Computed values

With PBE+D3(BJ), we obtain for a nanosheet of Pb3SnI8 (space group P2/m, #10) (1-layer-thick film) a formation energy from the elements of -0.83 eV/atom.
With LDA, we obtain for a sheet of PbSnSe2Te (space group R3m) (1 layer) (remark: doubtful: it includes the strain energy of another functional's geometry) a formation energy from the elements of -0.18 eV/atom.
Calculations on CdMgGa4O8 (space group F-43m, #216) with PBEsol yield a formation energy from the elements of -1.98 eV/atom.
Calculations on Hf2ZrSTeSe4 (space group Cm, #8) with r2SCAN+D3(BJ) yield a formation energy from the elements of -1.52 eV/atom.
With PBE+D3(BJ), we obtain for AgInI4 (space group P2/m, #10) a formation energy from the elements of -0.67 eV/atom.
With SevenNet-l3i5 (machine-learned potential), we obtain for SnSi3 (space group P2/m, #10) a formation energy from the elements of 0.13 eV/atom.
Calculations on SnCuO2 (space group P4mm, #99) with PBE+D3(BJ) yield a formation energy from the elements of -0.79 eV/atom.
Calculations on InAl2N2P (space group P3m1, #156) with r²SCAN yield a formation energy from the elements of -0.60 eV/atom.
Calculations on Li2In2TaNb3N8 (space group C222, #21) with SevenNet-0 (machine-learned potential) yield a formation energy from the elements of -0.61 eV/atom.
With PBEsol, we obtain for HfNi4As2 (space group P4_2/mnm, #136) (remark: doubtful: it includes the strain energy of another functional's geometry) a formation energy from the elements of -0.55 eV/atom.
With r²SCAN, we obtain for KNa3Ag8S6 (space group Cm, #8) a formation energy from the elements of -0.54 eV/atom.
Calculations on PtCuSn2 (space group Pnnm, #58) with PBE yield a formation energy from the elements of -0.32 eV/atom.
With SevenNet-l3i5 (machine-learned potential), we obtain for Ga4AlIn3Sb8 (space group R3m, #160) a formation energy from the elements of -0.12 eV/atom.
Calculations on CdHgI4 (space group P-4m2, #115) with PBEsol+D3(BJ) (remark: doubtful: it includes the strain energy of another functional's geometry) yield a formation energy from the elements of -0.74 eV/atom.
With PET-OMat-S (machine-learned potential), we obtain for Be2TeSe (space group Cm, #8) a formation energy from the elements of -0.57 eV/atom.
With MS2, we obtain for Sn2Ge3CSi4 (space group Cm, #8) (remark: doubtful: it includes the strain energy of another functional's geometry) a formation energy from the elements of 0.30 eV/atom.
Calculations on CoNi2Si6 (space group P-3m1, #164) with SevenNet-l3i5 (machine-learned potential) yield a formation energy from the elements of -0.42 eV/atom.
With WC, we obtain for Ti2Ag (space group I4/mmm, #139) (remark: doubtful: it includes the strain energy of another functional's geometry) a formation energy from the elements of -0.08 eV/atom. Experimentally, it has a formation enthalpy of -6.901 kJ/mol (powder, direct synthesis calorimetry).
Calculations on LiSi2N3 (space group Cmc21) with r2SCAN+D3(BJ) yield a formation energy from the elements of -1.44 eV/atom.
With PBE, we obtain for CdSbS2Br (space group C2/m, #12) a formation energy from the elements of -0.55 eV/atom.
Calculations on AlNbN2 (space group R-3m, #166) with MACE-MPA-0 (machine-learned potential) yield a formation energy from the elements of -0.99 eV/atom.
With PBEsol, we obtain for Pt8GeSi7 (space group Pm, #6) (remark: doubtful: it includes the strain energy of another functional's geometry) a formation energy from the elements of -0.68 eV/atom.
With PBEsol, we obtain for ZrTiSi4 (space group C2/m, #12) a formation energy from the elements of -0.69 eV/atom.
Calculations on PbCdSeTe (space group R3m, #160) with PET-OMat-S (machine-learned potential) yield a formation energy from the elements of -0.42 eV/atom.